Within LDA, Cs4RbCuO2Se [P4/mmm] is found to have a mean electron mass of 0.45 m_e.

Within PBEsol+DMFT, V₂DyO₆ [P-31m] is found to have a largest lasting moment of a d shell in the paramagnet of 0.458 μB, a largest instantaneous moment of a d shell of 1.482 μB and a mass enhancement of the quasiparticles of 1.784.

Within DD-RSH-CAM, Al₂GaBAs₄ [R3m] is found to have a calculated smallest direct gap of 1.083 eV.

LaAlF6 [R-3] was studied in AM05, where its energy of formation equals -4.0 eV/atom.

Within LDA, Pd₂YAg [P4/mmm] is found to have a volume of 17 Å³/atom.

Within GGA-PBEsol, FeMn [P4/mmm] is found to have a calculated band gap of 0.0 eV.

Within r2SCAN+D3(BJ), silicon(IV) sulfide [Ibam] (6 GPa) is found to have a lattice constant a of 5.084 Å, a lattice constant b of 8.627 Å, a lattice constant c of 5.369 Å, a density of 2.601 g/cm³, a mean distance to the nearest neighbour of 2.109 Å and a mean distance from the S site to its 2 nearest neighbours of 2.109 Å. When SiS2 (orthorhombic, Ibam) at ambient pressure is measured, the density is 2.02 g/cm³.

CdMgTe₂ [P-4m2] ((001) in-plane biaxial strain of -1.2%) was studied in SG4, where its energy relative to the unstrained cell equals 1.179 meV/atom and its mean in-plane stress, positive in tension equals -0.444 GPa.

Within LDA, ZnZr₅ [P-62m] (applied [1-100]–[11-20] shear of +0.75%) is found to have a density of states within about 0.2 eV of the Fermi level of 1.016 states/eV per atom.

Mn2CoAl [F-43m] (-1% uniaxial strain along [001]) was studied in GGA-PBEsol (remark: doubtful), where its net moment equals 0.5 μB/atom. In the lab, unstrained Mn2CoAl (F-43m) shows a saturation moment per atom of 0.515 μB (polycrystal, 5 K, SQUID VSM magnetisation).

Within TASK, gadolinium orthotantalate [P2/c] ((001) in-plane biaxial strain of +1%) is found to have a net moment of 1.2 μB/atom. As measured, unstrained GdTaO4 (C2/c) has a saturation moment per atom of 1.147 μB (powder, saturating magnetisation at 2 K and 9 T).

Nb2Mo4IrGa [Pm] was studied in r²SCAN, where its density of states within about 0.2 eV of the Fermi level equals 1.038 states/eV per atom.

Within MACE-MPA-0 (machine-learned potential), Ag₂CaSiSe₄ [I222] (remark: doubtful: it relaxed to a cell whose proportions differ from the given one's by over 8%) is found to have a volume of 24 Å³/atom.

HfIn2Al [I-4m2] was studied in HSE, where its energy of formation equals -0.2 eV/atom.

Within GGA-PBEsol, Sn₂Cs₂O₃ [R-3m] is found to have a lowest optical phonon at the zone centre (negative if imaginary) of 35.11 cm⁻¹.

Within GGA-PBEsol, SnCaF₆ [P312] (16 GPa) is found to have a lowest optical phonon at the zone centre (negative if imaginary) of -37.24 cm⁻¹, a mean electronic relative permittivity of 2.382, a long-wavelength refractive index (mean over directions) of 1.544 and a birefringence (extraordinary less ordinary index) of 0.022.

Within GGA-PBEsol, Cs3PS3 [R3m] (-0.75% uniaxial strain along [1-100]) is found to have a static permittivity of 9.

LuZr3In2 [P-3m1] was studied in HSE, where its calculated band gap equals 0.0 eV.

Within GGA-PBEsol, Sb₄GaPAs₄ [R3m] is found to have a calculated band gap of 0.0 eV.

GaPdHfLi [F-43m] was studied in SOGGA, where its elastic constant C44 equals 107.9 GPa, its Poisson's ratio (Hill average) equals 0.278, its longitudinal speed of sound in a polycrystal equals 4.768 km/s, its transverse speed of sound in a polycrystal equals 2.644 km/s and its elastic Debye temperature equals 356.1 K.

TiSi₂C₃ [Pmm2] was studied in PET-MAD-S 1.6 (machine-learned potential), where its shear modulus (Hill average) equals 108.0 GPa, its Young's modulus (Hill average) equals 274.4 GPa, its Poisson's ratio (Hill average) equals 0.271, its longitudinal speed of sound in a polycrystal equals 9.964 km/s, its transverse speed of sound in a polycrystal equals 5.588 km/s and its elastic Debye temperature equals 827.3 K.

Within GGA-PBEsol, AlIn₄As₃Sb₂ [Cm] is found to have a calculated band gap of 0.0 eV.

NiRu₃Y₂ [R-3m] was studied in PET-OMat-S (machine-learned potential), where its energy of formation equals -0.3 eV/atom.

Within GGA-PBEsol, VMgN₂ [R-3m] is found to have an energy of formation of -1.1 eV/atom.

Within GGA-PBEsol, ZnAg₂SiS₂Se₂ [C2] (remark: doubtful) is found to have a static permittivity of 11.

Within HISS, InNiZr₂ [P4/mmm] is found to have a volume of 19 Å³/atom.

Sc6CuAuIn4 [I4/mmm] was studied in r2SCAN+rVV10+SOC, where its density of states within about 0.4 eV of the Fermi level equals 0.725 states/eV per atom.

AlAgSiTe₃Se [P1] was studied in TASK, where its calculated band gap equals 2.3 eV.

kesterite SnCu₂BeS₄ was studied in evGW@r2SCAN, where its calculated band gap equals 1.7 eV.

Ge₅Si₂C [Cmm2] was studied in GGA-PBEsol, where its calculated band gap equals 0.0 eV.

Within MACE-MPA-0 (machine-learned potential), SnBaS₃ [R-3c] is found to have a shear modulus (Hill average) of 13.70 GPa, a Young's modulus (Hill average) of 37.63 GPa, an elastic constant C11 of 69.78 GPa, an elastic constant C12 of 49.53 GPa, an elastic constant C13 of 33.81 GPa and an elastic constant C33 of 73.98 GPa.

Zn₃CdTe₄ [Amm2] was studied in GGA-PBEsol, where its energy of formation equals -0.4 eV/atom.